DFT results

* TlLiO₂ in I4₁/amd, tetragonal: PBE net magnetization 0.00 μB/atom
* NaIrO3 in Imma: r²SCAN formation enthalpy -1.11 eV atom⁻¹
* Mg(O2)2 in Pna21: r2SCAN+rVV10 formation enthalpy -0.93 eV atom⁻¹
* FeMn₂AgTe₄ in P-4m2, tetragonal: r²SCAN D_calc 5.35 g/cm^3, E_coh per atom 3.15 eV atom⁻¹, electronic DOS g(E_F) 0.388 per eV per atom
* Au₂Cu₃Na₅O₁₀ in C2/m, monoclinic: HSE06 computed energy gap 2.23 eV
* Rh₄Co₃Mg in Im-3m, cubic: r²SCAN formation enthalpy -0.13 eV atom⁻¹
* cubic CsMnF3 in Pm-3m: r²SCAN max. atomic moment 4.27 μB, magnetic polarization J 0.00 T, magnetic energy difference ΔE = E_other − E_FM (lowest-energy other order) -36 meV per magnetic atom [experiment: ordered moment 4.77 μB (for Mn, 10 K, neutron powder diffraction)]
* LaSr₃N₆ in R3c, rhombohedral: r²SCAN (remark: the magnetic order is undecided) net magnetization 0.30 μB/atom
* Ga₄YbSrH₄ in P-3m1, trigonal: r²SCAN net magnetization 0.00 μB/atom
* MgB2O4 in P-1: r2SCAN+rVV10 formation enthalpy -2.73 eV atom⁻¹
* CrVO4-type TlPO₄: HSE06 computed direct band gap 2.92 eV
* Cs3Mn2Cl9 in Cm: r2SCAN+U+rVV10 formation enthalpy -1.79 eV atom⁻¹